DFT results

crystal	space group	case	functional	remark	result	expt.
RuCuAl₆	Fm3̄m	-	DFT-PBEsol	-	intrinsic resistivity at 300 K 33 μΩ-cm	-
YPt₂In	Fm3̄m	-	DFT-r2SCAN	-	E_form -1.0 eV atom⁻¹	-
PdRh2	I4/mmm	-	DFT-HSE06	-	C13 190.6 GPa; C33 322.3 GPa; C44 126.1 GPa; ν (Hill average) 0.316; speed of sound (longitudinal, polycrystalline) 5.518 km s⁻¹; polycrystalline transverse sound velocity 2.862 km s⁻¹	-
ZrNbRuC	P6̄m2	-	DFT-r2SCAN	-	density 8.444 g/cm3; ⟨dNN⟩ 2.364 Å; lattice parameter a 3.146 Å; c-axis lattice parameter 13.64 Å; average distance from the Ru site to its 12 nearest neighbors 2.956 Å	-
BaAu₂P₄	I4/mmm	-	DFT-PBEsol	-	DOS within ~0.2 eV of EF 0.388 states/eV per atom; GH 12.79 GPa; E_VRH 36.55 GPa; ν (Hill average) 0.429	-
Sr₃CaSe₄	Pm3̄m	-	DFT-PBEsol	-	volume 29 Å3/atom	-
Na₆Al₂As₃P	Cm	-	DFT-r2SCAN	-	average nearest-neighbor distance around As (CN = 2) 2.511 Å; average nearest-neighbor distance around P (CN = 2) 2.410 Å	-
TiCr₂SiC₄	P3m1	-	vdW-DF-C09	doubtful: it includes the strain energy of another functional's geometry	E_form 0.1 eV atom⁻¹	-
Mn₆SSe₂Te₃	Pm	lattice fixed to that of Mg₆SSe₂Te₃	DFT-PBEsol	-	calculated bandgap energy 0.0 eV	-
WAg2Ni	P4/mmm	-	DFT (LDA)	doubtful: it includes the strain energy of another functional's geometry	E_form 0.8 eV atom⁻¹	-
Ba2ZnCu	P4/mmm	-	PET-MAD-S 1.6 (machine-learned potential)	without LO-TO splitting	highest Γ-point phonon frequency 104 1/cm	-
TiW₂Sn	Ama2	-	DFT-HSE06	-	DOS within ~0.2 eV of EF 0.192 states/eV per atom	-
Sr2Ca4TeSe5	C2	+2.25% shear strain between [100] and [010]	DFT-HSE06	-	lowest ω_opt(Γ) (< 0 if imaginary) 82.03 1/cm	-
Li₂O	Fm3̄m	-	r2SCANh	-	calculated minimum direct energy gap 7.054 eV	-
delta-Sb₂Te	-	-1.6% uniaxial deformation along [11̄00]	r2SCAN+D3(BJ)	-	average Poisson strain 0.616 %	-
AlB₅N₆	P3m1	2.5 GPa	DFT-PBEsol	-	volume 7 Å3/atom	-
YAu₂Al	Fm3̄m	-	DFT-r2SCAN	doubtful	average Fermi velocity 8.280 10⁵ m/s	-
RbKTe	P4/nmm	-	PBEsol+D3	without LO-TO splitting	highest Γ-point phonon frequency 143 1/cm	-
LuSb₂O₄Cl	P4/mmm	-	MACE-MPA-0 (machine-learned potential)	-	lowest ω_opt(Γ) (< 0 if imaginary) 72.49 1/cm	-
W₄VC₅	P6̄m2	-	r2SCAN+SOC	-	E_form -0.2 eV atom⁻¹	-
BaIn₂H₂	P3̄m1	-	DFT-HSE06	-	volume 21 Å3/atom	-
Mg₂ScAu	P4mm	-	SCAN+rVV10	doubtful	average Fermi velocity 5.971 10⁵ m/s	-
BaHfN₂	P4/nmm	-	DFT-r2SCAN	-	static relative permittivity 28	-
ScInCO	P6₃mc	-	DFT-r2SCAN	-	calculated bandgap energy 1.2 eV	-
LiO	P6̄m2	[0001]–[112̄0] shear strain: +1.5%	r2SCAN0	-	calculated bandgap energy 5.3 eV	unstrained LiO (P63/mmc): optical gap = 3.0 eV (powder, 295 K, UV/Vis diffuse reflectance)
BeZn₂SeTe₂	P6₃mc	lattice fixed to that of BeZn₂STe₂	MACE-MPA-0 (machine-learned potential)	without LO-TO splitting	highest Γ-point phonon frequency 505 1/cm	-
Ba₂Pt₃	R3̄m	-	DFT-HSE06	without LO-TO splitting	highest Γ-point phonon frequency 192 1/cm	-
baddeleyite-type HfO₂	-	-	DFT-r2SCAN	-	d_min(O–first shell) 2.041 Å; largest O–ligand distance in the first coordination shell 2.247 Å	-
NaGaAs	C2/m	1.5 GPa	HSE12	-	lowest ω_opt(Γ) (< 0 if imaginary) 84.83 1/cm	-
B20 MnSi	-	under biaxial strain of +0.75% in the (001) plane	DFT-PBEsol	-	volume 11 Å3/atom	unstrained MnSi (P213): volume = 11.82 Å³/atom (diffraction)
trigonal BaSi₂	-	-	DFT-HSE06	-	DOS within ~0.2 eV of EF 0.202 states/eV per atom; average Fermi velocity 6.208 10⁵ m/s	-
Ba₃Sn₂S₇	I4/mmm	-	DFT-PBEsol	-	volume 26 Å3/atom	Ba3Sn2S7 (P21/c): volume = 28.70 Å³/atom (diffraction)